Computed values

compound & symmetry & case & method & result & experimental value \\
\hline
TmPO$_4$ & I4$_1$/amd, #141 & (100) slab & r²SCAN+rVV10 & surface energy γ 1.01 J/m² & - \\
BaCa$_2$As$_2$O$_8$ & R$\bar{3}$, #148 & - & HSE06 & calculated band-gap energy 6.02 eV & - \\
intermetallic ScHf$_3$Zr$_2$ & P6mm, #183 & - & r2SCAN & net magnetization 0.00 μ_B/atom & - \\
Ga$_2$Cu$_2$Te$_3$S & C2, #5 & - & strained cells' levels (r²SCAN, without spin-orbit coupling) & DP constant for holes 2.2 eV & - \\
Zn$_2$SiSe$_4$ & I$\bar{4}$2m, #121 & - & HSE06 & volume 24.3 Å^3/atom & - \\
Al$_2$GeS & I$\bar{4}$2d, #122 & - & r2SCAN & heat of formation -0.51 eV per atom & - \\
MgZn2S3 & Cmc21 & - & HSE06 & largest eigenvalue of the κ$_l$ tensor at 300 K (HSE06 + BTE) 16.71 W/m-K & - \\
YVO3 & Pnma & - & harmonic phonons in HSE06 (with PBEsol+U's Born charges) & per-axis RMS thermal displacement of O atoms at 298 K from HSE06 0.073 Å; O-projected mean phonon frequency ⟨ω⟩ from HSE06 437 cm⁻¹ & - \\
tantalum nickel arsenide (Ta$_2$NiAs) & P2$_1$/m, #11 & - & r2SCAN & net magnetization 0.00 μ_B/atom & - \\
intermetallic YCu$_2$Sn$_2$ & P4/nmm, #129 & (103) slab & r2SCAN & surface energy γ 0.92 J/m² & - \\
aluminum zirconium nitride (AlZr$_4$N$_3$) & P6$_3$/mmc, #194 & - & PBEsol & D$_{calc}$ 6.47 g/cm^3; E$_{hull}$ (compound itself excluded from the hull) 4 meV atom⁻¹; DOS at the Fermi level 0.23 per eV per atom & - \\
Li$_7$SbO$_6$ & R3, #146 & - & r2SCAN & net magnetization 0.00 μ_B/atom & - \\
NbCu$_3$Te$_2$S$_2$ & Cmm2, #35 & - & r²SCAN+rVV10 & max. principal κ$_L$ (300 K, BTE, r2SCAN) 6.53 W/m-K & - \\
C15 Co$_2$Nb & Fd$\bar{3}$m, #227 & - & r2SCAN & K$_0$ 211 GPa & - \\
intermetallic La$_3$Mg$_7$Ir$_4$ & C2/m, #12 & (112) slab & r2SCAN & surface energy γ 1.02 J/m² & - \\
tantalum boride (Ta$_5$B$_6$) & Cmmm, #65 & - & r2SCAN & D$_{calc}$ 13.76 g/cm^3; E$_{hull}$ (compound itself excluded from the hull) -1 meV atom⁻¹; cohesion energy 7.84 eV per atom; DOS at the Fermi level 0.23 per eV per atom & - \\
intermetallic Li$_6$Ir$_2$Zn & P$\bar{3}$m1, #164 & - & r2SCAN & volume 13.0 Å^3/atom & - \\
InAlSb2 & P-4m2 & - & a calculation of effective masses (r²SCAN on HSE06's structure, without spin-orbit coupling) & magnitude of the exchange splitting of the conduction band edge 0.00 eV; interband spacing to the next-higher band at the electron band edge 0.63 eV; minimum energy spacing between the highest and second-highest valence bands near the band edge 0.00 eV; smallest principal effective mass of holes 0.29 m₀; hole effective mass in the heaviest direction 0.38 m₀; splitting between the spin-up and spin-down valence band maxima 0.00 eV & - \\
holmium silver oxide (Ho$_2$AgO$_4$) & Cmce, #64 & - & Meep, on r²SCAN with the gap of HSE06 & wire grid polarizer contrast ratio at 248 nm 4.4 dB; TM transmittance of the wire-grid polarizer at 248 nm 73 % & - \\
lithium titanium vanadium oxide (Li$_2$TiV$_2$O$_6$) & C2/m, #12 & - & r²SCAN+U & volume 9.9 Å^3/atom & - \\
barium indium arsenide (BaIn$_2$As$_2$) & P2/m, #10 & temperature: 600, carriers: electrons, doping: 19 & r2SCAN & second-best-axis μ$_n$ at 600 K computed with AMSET 249 cm² V⁻¹ s⁻¹; relative contribution of polar optical phonons to electron scattering in the pure crystal at 600 K 97 %; polar optical phonon scattering rate of electrons in the pure crystal at 600 K 58.3 per ps; electron mobility at n = 10¹⁹ cm⁻³ and 600 K (AMSET) 141 cm² V⁻¹ s⁻¹; electrical conductivity σ calculated with AMSET for 10¹⁹ cm⁻³ electron doping at 600 K 226 S/cm; n-type PF_max at 600 K (AMSET, best axis) 8.9 μW/(cm K²) & - \\
P$_2$Te$_2$O$_9$ & Cc, #9 & - & r²SCAN+rVV10 & heat of formation -1.81 eV per atom & formation enthalpy = -2264.4 kJ/mol (298 K) \\
ZnHPO$_4$·H$_2$O & P$\bar{1}$, #2 & - & r²SCAN+rVV10 & K$_0$ 57 GPa & - \\
vanadium phosphide (V$_2$P) & Pnma, #62 & (001) slab & r2SCAN & surface energy γ 2.32 J/m² & - \\
orthorhombic perovskite GaLaO$_3$ & - & - & r2SCAN & lattice thermal conductivity along the a axis at 300 K from the Boltzmann transport equation with r2SCAN 5.45 W/m-K; b-axis κ$_l$ at T = 300 K obtained by solving the BTE with the r²SCAN functional 4.97 W/m-K; κ$_L$ along c at 300 K (r2SCAN-BTE) 3.87 W/m-K; mean free path above which phonons carry half of the heat at 300 K (Boltzmann transport, r²SCAN) 28.3 nm; Tr(κ$_L$)/3 of the isotopically pure material at 300 K (BTE, r2SCAN functional) 4.78 W/m-K; r2SCAN BTE 4ph share of heat-carrying phonon scattering at T = 300 K 8.6 % & - \\
AlPrGeH & P4/nmm, #129 & - & Meep, on r²SCAN & wire grid polarizer contrast ratio at 193 nm 10.3 dB; TM transmittance of the wire-grid polarizer at 193 nm 28 % & - \\
gadolinium copper oxide (Gd$_3$CuO$_6$) & P$\bar{1}$, #2 & temperature: 300 & r²SCAN+U & four-phonon scattering fraction for heat-carrying modes at 300 K from the Boltzmann transport equation with r2SCAN+U 15.3 %; r2SCAN+U BTE phonon MFP at 50% thermal conductivity accumulation at 300 K 20.0 nm & - \\
zinc-blende BeS & F$\bar{4}$3m, #216 & - & r2SCAN & max. principal κ$_L$ (300 K, BTE, r2SCAN) 149.93 W/m-K & - \\
MgNaBO$_3$ & Pmmn, #59 & without spin polarization & r2SCAN & volume 10.7 Å^3/atom & MgNaBO3 (C2/c): volume = 10.02 Å³/atom (295 K, diffraction) \\
SrZn2As2 & P-3m1 & - & evGW0 from r²SCAN & smallest direct gap from eigenvalue self-consistent GW0 1.34 eV & - \\
6H hexagonal perovskite MoCr$_2$Ba$_3$O$_9$ & - & - & r2SCAN & net magnetization 0.00 μ_B/atom & - \\
SrMg5Bi4 & P-3m1 & - & Boltzmann equation in r²SCAN+rVV10 & off-diagonal fraction κ$_{OD}$/κ$_L$ at 300 K (BTE, r2SCAN) 9.62 %; lattice thermal conductivity anisotropy κ$_{max}$/κ$_{min}$ at 300 K (dispersion-corrected r2SCAN) 1.08; mean fractional phonon linewidth ⟨Γ/ω⟩ at T = 300 K from vdW-corrected r²SCAN 4.9 % & - \\